First-principles data

According to DFT-PBEsol, ScMn6Sn6 (P6/mmm) has a cell length a of 5.327 angstrom and a lattice parameter c of 8.795 angstrom. Experimentally, it has a = 5.489, c = 8.989 Å.
According to HSEsol, the (110) surface plane of CoAgCu (C2/m) (10.1 Å film) (remark: doubtful: the cells may be in different spin or electronic states, so their differences needn't come from the stated change) has a magnetic moment per atom of 0.68 μB per atom.
At the DFT-r2SCAN level, a scandium substitutional on cadmium (Sc_Cd) in chalcopyrite CdSnP2 (1 in 8) shows a substitution energy E_sub of -0.95 eV.
According to DFT-r2SCAN, a tungsten substitutional on titanium (W_Ti) (4-fold site) in ZrTi2NiSi4 (Pm) (12.5% W) has a DOS within ~0.4 eV of EF of 0.524 states/eV per atom.
At the DFT-HSE06 level, the (110) surface plane of Rb2KOCl (Cmcm) (3.9 Å film) shows an electron affinity χ of 0.91 eV.
At the DFT-HSE06 level, the (100) surface plane of BeZn3Se4 (I-42m) (11.0 Å film) shows an electron affinity χ of 4.67 eV.
At the DFT-PBEsol level, TiSn7O16 (C2) shows a formation enthalpy of -1.93 eV/atom.
According to DFT-HSE06, an aluminum substitutional on platinum (Al_Pt) (site 1 of 2) in a sheet of HfTiPt2Se8 (1 in 4) (remark: doubtful) has a work function φ of 5.93 eV.
According to rVV10, In4SeS7 (Cm) has a bulk elastic modulus of 38 GPa.
At the DFT-r2SCAN level, BaSeP2O8 (C2/m) shows a calculated bandgap of 3.41 eV.
At the DFT-HSE06 level, the neutral rubidium vacancy (V_Rb) (next to 4 Cu, 4 S and 1 Te) in Rb2Cu2STe (Amm2) (36-atom cell) shows a calculated widest DOS gap near the Fermi level EF of 2.268 eV, a calculated ε(lowest unoccupied) − ε(highest occupied) of 0.000 eV, a net μ_spin per cell of 1 μ_B and a maximum atom-resolved spin moment of 0.077 μ_B.
At the DFT (LDA) level, a lead substitutional on aluminum (Pb_Al) in Ga4AlAs5 (I-4) (1 in 4) (remark: doubtful) shows a substitution energy E_sub of 1.82 eV.
According to SCAN+rVV10, the (010) surface of Ag2HgSiS3Se (Cm) (7.9 Å film) has a calculated bandgap of 1.79 eV.
According to DFT-r2SCAN, a neutral germanium-on-magnesium antisite (Ge_Mg) in Mg2GeSi2O8 (C2/m) (26-atom cell) has a calculated widest DOS gap near the Fermi level EF of 2.030 eV and a calculated ε(lowest unoccupied) − ε(highest occupied) of 2.030 eV.
According to DFT-HSE06, the neutral nitrogen vacancy (V_N) in Zr6CN (P-31c) (32-atom cell, from the pure elements) (remark: doubtful: it includes the strain energy of another functional's geometry) has an E_form of 4.07 eV.
At the HSE06+D3(BJ) level, an iodine substitutional on sulfur (I_S) (site 2 of 4) in In7GaSe4S4 (P3m1) (1 in 12) (remark: doubtful: it includes the strain energy of another functional's geometry) shows a substitution energy E_sub of 1.62 eV.
According to PBEsol+SOC, the (11-20) surface plane of TbPtP (P-6m2) (4.1 Å film) has a work function φ of 3.99 eV.
At the HISS level, the (100) surface plane of Rh5Ge2Si (Pbam) (10.7 Å film) (remark: doubtful: it includes the strain energy of another functional's geometry) shows a specific surface energy of 1.91 J m⁻².
At the SOGGA11 level, a manganese substitutional on aluminum (Mn_Al) (next to 6 Al and 6 Co) in Co2Al5 (P63/mmc) (1 in 20) shows a DOS within ~0.4 eV of EF of 0.384 states/eV per atom, a spin polarisation near the Fermi level of 3.19 %, a net μ_spin per cell of 3.45 μ_B and a maximum atom-resolved spin moment of 2.649 μ_B.
According to DFT-r2SCAN, Y3Sc2SiTe5 (C2/m) has a formation enthalpy of -1.46 eV/atom.
According to DFT-r2SCAN, a titanium substitutional on indium (Ti_In) (next to 3 As and 1 Sb) in In8As7Sb (P-4m2) (1 in 16) has a cell length a of 8.680 angstrom, a lattice parameter c of 6.174 angstrom, a mean distance between the dopant and its 4 nearest neighbours of 2.581 angstrom and a volumetric strain based on volume per atom of -0.805 %.
At the DFT-HSE06 level, KGaPo2 (I4/mcm) shows a cell length a of 8.855 angstrom, a lattice parameter c of 7.189 angstrom, a crystallographic density Dx of 6.208 g/cm3, a mean NN distance of 2.965 angstrom and a shortest nearest-neighbor distance of 2.755 angstrom.
According to DFT-HSE06, Hf3NiSi3 (C2/m) has a DOS within ~0.4 eV of EF of 0.318 states/eV per atom.
At the DFT-r2SCAN level, the (100) surface of Cr3Rh4 (I4/mmm) (5.3 Å film) (remark: doubtful: the cells may differ in a second way, such as a distortion that only some of them made, so their differences needn't come from the stated change) shows a DOS within ~0.2 eV of EF of 1.113 states/eV per atom.
According to DFT-HSE06, Ni2CuAl4 (R3m) has a calculated bandgap of 0.00 eV.
According to DFT-PBEsol, the (010) surface plane of Sc2HfNiCu2Al3 (Amm2) (17.9 Å film) has a specific surface energy of 1.90 J m⁻².
According to DFT-HSE06, the (010) surface of ZrInSb2 (Amm2) (4.0 Å film) has a work function φ of 4.75 eV.
According to DFT-r2SCAN, the (110) surface plane of NbAu (P4/mmm) (8.0 Å film) has a DOS within ~0.2 eV of EF of 0.940 states/eV per atom.
According to DFT-HSE06, a silver substitutional on gold (Ag_Au) in LaAu2ZnGa (I-4m2) (1 in 10) (remark: doubtful: it includes the strain energy of another functional's geometry) has a substitution energy E_sub of 0.87 eV.
At the N12 level, an antimony substitutional on cobalt (Sb_Co) in L21 Co2FeSi (1 in 16) (remark: doubtful: it includes the strain energy of another functional's geometry) shows a substitution energy E_sub of 3.65 eV.
According to MACE-MPA-0 (machine-learned potential), the (010) surface plane of Hf2S3 (C2/m) (5.3 Å film) has a specific surface energy of 0.55 J m⁻².
According to DFT-PBEsol, Ga4PAs2Sb (I-4) has a volume per atom of 23.3 A^3/atom.